First-principles data

[r2SCAN+rVV10] Cd6SSe5 in Cm, neutral Vac_Cd (site 4 of 6), 24-atom cell, chemical potentials of the pure elements (remark: doubtful: it includes the strain energy of another functional's geometry): ΔE_f = 3.99 eV
[PBEsol] HfZr2TiO8 in Cmm2, neutral H interstitial, 24-atom cell, from the pure elements: ΔE_f = 0.82 eV
[GFN1-xTB (tight binding)] Mo2SeS3, sheet: CBM effective mass = 0.55 m₀
[PBEsol] magnesium copper zinc oxide (Mg2CuZnO4) in Pmmm: N(E) within ~0.4 eV of E_F = 0.323 states/eV per atom
[PBEsol] fcc Sc: Poisson's ratio (Hill) = 0.301, longitudinal wave velocity of the polycrystalline aggregate = 5.247 km/s, transverse acoustic velocity v_T in polycrystalline form = 2.798 km/s, elastic Debye temperature θ_D = 324.9 K; vs observed: Sc (P63/mmc): longitudinal speed of sound 5.57 km/s (polycrystal, transducer transit time), transverse speed of sound 3.07 km/s, Debye temperature 359 K; Sc (hcp, α, P63/mmc): Poisson's ratio 0.279 (298 K)
[PET-MAD-S 1.6 (machine-learned potential)] V in Im-3m, (110) face, slab thickness = 10.6 Å: surface energy γ = 2.62 J/m^2; vs observed: V (bcc, Im-3m): mean surface energy 2.5 J/m²
[PW91] Fe3Co2Pt intermetallic in P2/m: N(E) within ~0.4 eV of E_F = 0.895 states/eV per atom, spin polarisation near the Fermi level = -66.76 %, maximum site-projected spin moment = 2.909 Bohr magnetons
[optB88-vdW] NbPO5 in P4/nmm: calculated widest gap in the density of states around E_F = 3.271 eV, calculated electronic gap between occupied and empty levels = 3.271 eV
[PBEsol] Ge4H, atomically thin sheet, chlorine replacing the outermost hydrogen: CBM depth below vacuum = 5.65 eV
[PBE] MoSi2-type Ti2Zn, (110) face, slab thickness = 6.4 Å: surface energy γ = 1.88 J/m^2
[PBEsol] platinum palladium silicide (PtPdSi) in I-4m2: min. optical phonon freq. at Γ (imag. as negative) = 177.1 cm^-1
[r2SCAN] Ru4CoNiAl6 intermetallic in Cmmm, (010) face, slab thickness = 18.5 Å: N(E) within ~0.2 eV of E_F = 0.475 states/eV per atom, spin polarisation near the Fermi level = -20.82 %, maximum site-projected spin moment = 0.926 Bohr magnetons
[PBE] MgPb in P4/mmm, (110) surface, 10.4 Å film: surface energy γ = 0.41 J/m^2
[CHGNet 0.3.0 (machine-learned potential)] alpha-MnSO4: atomic volume = 12.6 Å³/atom; vs observed: volume 12.09 Å³/atom (diffraction)
[rev-vdW-DF2] PbSnSe2Te in R3m: lattice parameter along the a axis = 4.140 Å, unit-cell edge length c = 29.45 Å, D_calc = 6.970 g/cm3, mean nearest-neighbour distance = 2.872 Å, average layer spacing d_avg = 9.815 Å
[rev-vdW-DF2] ordered PtSSe0.5Te0.5 in P3m1, P_Se, 1 of 4 replaced: lattice parameter along the a axis = 3.764 Å, unit-cell edge length c = 9.648 Å, mean distance between the dopant and its 3 nearest neighbours = 2.430 Å, ΔV/V (per-atom volumes) = -1.405 %
[PBEsol] GeSiCSn in R3m: N(E) within ~0.4 eV of E_F = 0.063 states/eV per atom
[r2SCAN] ordered PbS0.25Se0.75 in P4/mmm, neutral Se_S, 32-atom supercell: average nearest-neighbor outward relaxation at the defect site = 0.049 Å, largest host-atom relaxation distance = 0.061 Å
[PBEsol] AuMn intermetallic in Pm-3m, neutral Vac_Au, Mn-rich case, periodic cell with 32 atoms: ΔE_f = 1.60 eV
[PBE+D3(BJ)] NbWS2Se2 in Cm: E_form = -0.88 eV atom⁻¹
[PBE0@PBE] In3Ga5Se8 in Cm, sheet, 1 layer: calculated smallest valence-to-conduction band gap at the same k-point = 3.192 eV
[PBE] Zr3CN in R32, neutral O interstitial, 30-atom cell: N(E) within ~0.4 eV of E_F = 0.496 states/eV per atom
[PBEsol] ordered Cd0.5Mg0.25Hg0.25S0.5Se0.5 in Pm: D_calc = 5.344 g/cm3, mean nearest-neighbour distance = 2.521 Å, Mg–neighbour distance averaged over the 4 closest atoms = 2.525 Å, Hg–neighbour distance averaged over the 4 closest atoms = 2.616 Å
[r2SCAN] tantalum nitride (TaN), (11-20) slab, approximately 7 Å thick: N(E) within ~0.2 eV of E_F = 0.491 states/eV per atom
[PBE] Al6PAs4Sb in P3m1, neutral P_Sb, 48-atom cell, chemical potentials of the pure elements: ΔE_f = -1.18 eV
[r2SCAN] In6P4SbAs in C222: lattice parameter along the a axis = 6.049 Å, unit cell dimension b = 18.13 Å, unit-cell edge length c = 6.048 Å
[PBE] Na2TeO in P31m, N substituting for O (next to 3 Na and 1 Te), 11.1% N: lattice parameter along the a axis = 8.056 Å, unit-cell edge length c = 5.201 Å, mean distance between the dopant and its 4 nearest neighbours = 2.215 Å, ΔV/V (per-atom volumes) = 1.040 %
[PBE+D3(BJ)] WMoS2Se2 in P-6m2, Sb substituting for S, 1 in 8: calculated widest gap in the density of states around E_F = 0.546 eV, calculated electronic gap between occupied and empty levels = 0.000 eV; vs observed: WMoS2Se2 (alloy, P63/mmc): optical gap 1.74 eV (nanostructure, UV-Vis absorbance)
[rSCAN] ordered AlP0.5As0.5 in R3m, neutral P_i, -1% biaxial strain in the (0001) plane (cubic {111}), 28-atom supercell: total magnetization of the cell = 1 Bohr magnetons, maximum site-projected spin moment = 0.130 Bohr magnetons
[MACE-MPA-0 (machine-learned potential)] fluorite-type PtGa2, Co_Pt, 1 of 8 replaced: substitution energy E_sub = 1.39 eV
[rev-vdW-DF2] Mo4STe7 in P3m1, Cl substituting for Te (site 1 of 7), 4.76% Cl (remark: doubtful): total magnetization of the cell = 0.099 Bohr magnetons, maximum site-projected spin moment = 0.032 Bohr magnetons
[PBE+D3(BJ)] mercury aluminum selenide (HgAl2Se4) in I41/amd, neutral Hg_Al, 28-atom supercell (remark: doubtful): total magnetization of the cell = 0.441 Bohr magnetons, maximum site-projected spin moment = 0.100 Bohr magnetons